Simulation summary

Compound; Space group; System; Functional; Average volume per atom [Å^3/atom]; experimental value
PrEu2O3; P-3m1; -; r²SCAN; 16.1; -
Ti2HgN (titanium mercury nitride); Cmcm, orthorhombic; -; r²SCAN; 14.1; -
CuZn2AlS4 (copper zinc aluminum sulfide); Pmn21, orthorhombic; -; r²SCAN; 19.0; -
Ac3CsSb2Te2; R-3m, rhombohedral; -; r2SCAN+rVV10; 42.1; -
K3Mn2HfO6; C2; -; r2SCAN+U; 13.6; -
PbTiO4 (lead titanium oxide); C2/c, monoclinic; -; r2SCAN+rVV10; 11.4; -
InWO3 (indium tungsten oxide); Fd-3m, cubic; -; r²SCAN; 14.3; -
AgZn7Ta16O48 (silver zinc tantalum oxide); Cm, monoclinic; -; r2SCANh; 11.5; -
NaCuO2 (sodium copper oxide); C2/m, monoclinic; -; r2SCAN+U+rVV10; 11.1; volume 11.44 Å³/atom (diffraction)
Ti3CrC4 (titanium chromium carbide); P63/mmc, hexagonal; -; r²SCAN; 9.6; -
BSe; Cmc21; -; r2SCAN+rVV10; 16.6; -
ZnAg2GeTe4; I-4, tetragonal; -; HSE06+D3; 29.1; -
AlMgYGeO6; Ibca, orthorhombic; -; r²SCAN; 11.0; -
Ca2Ir2Al intermetallic; C2/c, monoclinic; -; r²SCAN; 20.8; -
Ag2Sb2O7; Fd-3m; -; r²SCAN; 12.3; -
Zr28Ti8In9Pb4C20Bi7Te; Cm, monoclinic; -; r²SCAN; 19.2; -
BiAlO3 (bismuth aluminum oxide); Pcca, orthorhombic; -; HSE06; 13.4; -
Si16BC15; Pm, monoclinic; no spin; r2SCANh; 10.4; -
V4RuAu2 intermetallic; I4/mmm, tetragonal; -; r²SCAN; 14.6; -
Hf2Nb5Ga3Al20 intermetallic; Cmmm, orthorhombic; -; r²SCAN; 16.1; -
Mn5Fe5Si6 (manganese iron silicide); Amm2, orthorhombic; -; r²SCAN; 12.0; -
Sc4Hf6RuC8 (scandium hafnium ruthenium carbide); P2/m, monoclinic; -; r²SCAN; 14.1; -
Te16O33; P1, triclinic; -; r2SCAN+rVV10; 15.0; -
W3TiCsSi8N16; P-6m2, hexagonal; -; r²SCAN; 12.9; -